Computed values

We ran PBE0 on In$_6$As$_5$Sb [Pm] (+4.5% shear strain between [010] and [100]) (remark: doubtful: the step to a band edge, which was taken from another method's bands, may not hold here) and found that its calculated E$_g$ (direct) is 0.431 eV.
We ran DFT (PBE) on TaNb$_4$N$_5$ [R-3m] (at 12 GPa) and found that its unit-cell parameter a is 3.095 Å, its c-axis length is 37.68 Å, its density ρ is 9.927 g/cm3, its average distance from each atom to its closest neighbor is 2.177 Å, its shortest Ta–neighbor distance in the first coordination shell is 2.165 Å and its maximum first-shell bond length around tantalum is 2.165 Å.
When Li7Ge2 [Cmmm] is calculated with DFT (PBE), the density ρ is 2.360 g/cm3, the average distance from each atom to its closest neighbor is 2.603 Å, the unit-cell parameter a is 9.212 Å, the b-axis lattice constant is 13.20 Å, the c-axis length is 4.485 Å and the avg. NN distance at the Ge site (14 neighbors) is 2.866 Å. When it is measured, the density is 2.25 g/cm³ and a = 9.24, b = 13.21, c = 4.63 Å (on the paper's own axes).
When Fe3Co2Pd2 [R3m] (-1.2% uniaxial strain along [0001]) is calculated with EAM (force field), the cell volume per atom is 12.5 Å^3/atom.
When ReMoO$_6$ [P4/mmm] is calculated with PET-MAD-S 1.6 (machine-learned potential), the cell volume per atom is 13.4 Å^3/atom.
When Sr2FeO3Cl [P4/nmm] (spins ferromagnetic) is calculated with r2SCAN meta-GGA (remark: doubtful), the average DOS within approximately ±0.4 eV of the Fermi level is 0.112 states/eV per atom and the spin polarisation in the vicinity of the Fermi level is -42.76 %.
We ran DFT (PBEsol) on GdTaO$_4$ [P2/c] (+1.5% biaxial strain in the (100) plane) and found that its calculated VBM–CBM gap is 3.37 eV.
We ran DFT-LDA on TaW$_2$N$_3$ [P-6m2] (-1% biaxial strain in the (0001) plane) and found that its calculated VBM–CBM gap is 0.00 eV.
When Mg$_5$Zn$_2$O$_7$ [R-3m] (-0.75% uniaxial strain along [11-20]) is calculated with DFT (PBEsol), the conduction-band effective mass is 0.33 m0.
We ran PBE+D3(BJ) on Sb4SSe3I4 [Pm] and found that its unit-cell parameter a is 8.585 Å, its b-axis lattice constant is 4.095 Å, its c-axis length is 10.32 Å, its density ρ is 5.784 g/cm3, its average distance from each atom to its closest neighbor is 2.789 Å and its lattice angle β of the conventional cell is 90.42 deg.
When TiS [P4/nmm] is calculated with r2SCAN meta-GGA, the average DOS within approximately ±0.2 eV of the Fermi level is 0.803 states/eV per atom and the ⟨v$_F$⟩ is 2.995 10⁵ m/s.
When Ag$_2$InTaO$_5$ [P4mm] is calculated with revPBE, the average DOS within approximately ±0.2 eV of the Fermi level is 0.035 states/eV per atom.
We ran SevenNet-0 (machine-learned potential) on AuScSe$_2$ [P3m1] (remark: doubtful: it relaxed to a cell whose proportions differ from the given one's by over 8%) and found that its cell volume per atom is 28.0 Å^3/atom.
We ran PBE0 on MnS [R-3m] and found that its maximum atom-resolved spin moment is 4.386 μ_B. Experimentally, MnS (α, Fm-3m) has an ordered moment of 5 μB (for Mn, low temperature, neutron diffraction).
We ran DFT (PBE) on C15 ZrV$_2$ [Fd-3m] and found that its cell volume per atom is 16.6 Å^3/atom. Experiment gives it a volume of 17.15 Å³/atom (diffraction).
When AlB$_5$P$_6$ [Amm2] is calculated with rev-vdW-DF2, the density ρ is 2.179 g/cm3, the average distance from each atom to its closest neighbor is 1.890 Å, the unit-cell parameter a is 7.030 Å, the b-axis lattice constant is 3.296 Å, the c-axis length is 17.56 Å and the mean radius of the first coordination shell around the phosphorus site is 1.888 Å.
When InGaTe$_2$ [I4/mcm] is calculated with PET-MAD-S 1.6 (machine-learned potential), the formation enthalpy is -0.27 eV/atom.
When Y2GaN3 [I4/mmm] is calculated with DFT (PBE), the formation enthalpy is -1.07 eV/atom.
We ran PET-OMat-S (machine-learned potential) on GdNaInHg [P4/nmm] and found that its minimum optical phonon frequency ω$_{min}$ at the Γ point (imaginary modes negative) is 25.72 1/cm.
We ran DFT-LDA on Ti2CN [R-3m] (-3% biaxial strain in the (0001) plane) and found that its average DOS within approximately ±0.2 eV of the Fermi level is 0.313 states/eV per atom.
We ran rSCAN on In$_6$AlGaSe$_8$ [Amm2] (on the lattice of In6AlGaTe8) (remark: doubtful) and found that its conduction-band effective mass is 0.45 m0.
We ran r2SCAN meta-GGA on Si$_6$C$_4$SnGe [P1] (+1% biaxial strain in the (001) plane, other dimensions held) and found that its average distance from each atom to its closest neighbor is 2.015 Å, its shortest Sn–neighbor distance in the first coordination shell is 2.485 Å and its maximum first-shell bond length around tin is 2.536 Å.
We ran Tersoff (force field) on GeSi$_3$ [Fmm2] and found that its minimum optical phonon frequency ω$_{min}$ at the Γ point (imaginary modes negative) is 208.0 1/cm.
We ran MEAM (force field) on CoFe2Ni [P4mm] and found that its minimum optical phonon frequency ω$_{min}$ at the Γ point (imaginary modes negative) is 136.6 1/cm.